First-principles data

Sb2AsPO10 (C2), +0.75% uniaxial strain along [001] | PBE | computed lowest direct bandgap 2.055 eV
K2CdZnSb2 (P-6m2, No. 187) | r²SCAN | computed lowest direct bandgap 0.230 eV
cubic perovskite caesium cadmium fluoride | r²SCAN | computed lowest direct bandgap 5.338 eV
Be2YN2Cl (P-6m2, No. 187), (0001) plane strained biaxially by +1.6% | GLLB-SC | computed lowest direct bandgap 3.574 eV
CdZn5S6 (P3m1, No. 156), +3% biaxial strain in (0001), no Poisson relaxation | PBEsol | computed lowest direct bandgap 1.516 eV
ordered Hg0.5Zn0.5S (Cm, No. 8) | PBE0@PBE | computed lowest direct bandgap 2.127 eV
GaAlSe3 (Pmn21, No. 31) | PBEsol | computed lowest direct bandgap 0.545 eV
ordered Ga0.4Al0.6Sb (Cm, No. 8), -4.5% biaxial strain in (001), no Poisson relaxation | PBEsol+D3 | computed lowest direct bandgap 1.068 eV
Al4PAs2Sb (Pmm2), +1.6% uniaxial strain along [100] | HSE06@PBE | computed lowest direct bandgap 1.459 eV
Rb2TeCl3Br3 (R3m, No. 160) | HSE06@PBE | computed lowest direct bandgap 3.185 eV
CsBa2AsCl2 (P-6m2, No. 187), +0.75% uniaxial deformation along [11-20] | HSE06@PBE | computed lowest direct bandgap 1.656 eV
cubic double perovskite barium yttrium niobate, +1% biaxial strain in (111), no Poisson relaxation | RPBE | computed lowest direct bandgap 2.800 eV [measured: unstrained Ba2YNbO6 (Fm-3m): band gap = 3.8 eV (powder, diffuse reflectance)]
alpha-quartz GeO2 (P3121) | PBE | computed lowest direct bandgap 3.317 eV [measured: band gap = 6.6 eV (hexagonal, quartz type)]
ordered Ge0.5Si2.5N4 (Pm, No. 6), (010) plane strained biaxially by +3% | r2SCAN0 | computed lowest direct bandgap 6.179 eV
MgCdSSe (P3m1, No. 156), (10-10) plane strained biaxially by +2.4% | r2SCAN+D3(BJ) | computed lowest direct bandgap 1.637 eV
cubic pyrochlore yttrium digermanate, +2.4% uniaxial deformation along [111] | PBE | computed lowest direct bandgap 3.047 eV